DFT results

Crystal & Space group & System & Theory & Remark & Result & lab value \\
\hline
rocksalt NY & Fm$\bar{3}$m & - & LDA & doubtful: the gap is so narrow that the bands may be crossed or inverted & calculated smallest direct gap 0.372 eV & smallest direct gap 1.45 eV (powder, optical absorption edge) \\
cyclododecasulfur (S) & - & +3% (001) biaxial strain & HSE06+D3(BJ) & - & calculated smallest direct gap 3.494 eV & - \\
MnTiW$_{2}$ & P4/nmm & -1.2% (001) biaxial strain & SevenNet-l3i5 (machine-learned potential) & - & volume 14.8 Å³ per atom & - \\
Ag$_{2}$Au$_{5}$Mg & I4/mmm & (100)-plane biaxial strain: +1.5%, cell clamped out of plane & EAM (force field) & - & energy relative to the unstrained cell 6.165 meV/atom; mean in-plane stress, positive in tension 3.639 GPa & - \\
Mo$_{3}$Ti$_{5}$ & P4/mmm & uniaxially strained by -1.5% along [001] & HSE06 & - & density of states within about 0.2 eV of the Fermi level 0.924 states/eV per atom & - \\
ZnMn2TiO6 & R3 & +1.5% biaxial strain in the (0001) plane & HSE06 & - & strain normal to the (0001) plane -1.208 % & - \\
C$_{9}$H$_{4}$IN$_{3}$S$_{2}$ & P2$_{1}$/c & - & r2SCAN+rVV10 & - & calculated smallest direct gap 1.927 eV & - \\
AlLa$_{2}$O$_{6}$Sc & I4/m & - & r2SCAN & - & hole mass (harmonic mean over directions) 1.092 m_e; median energy of the optical transitions 8.903 eV & - \\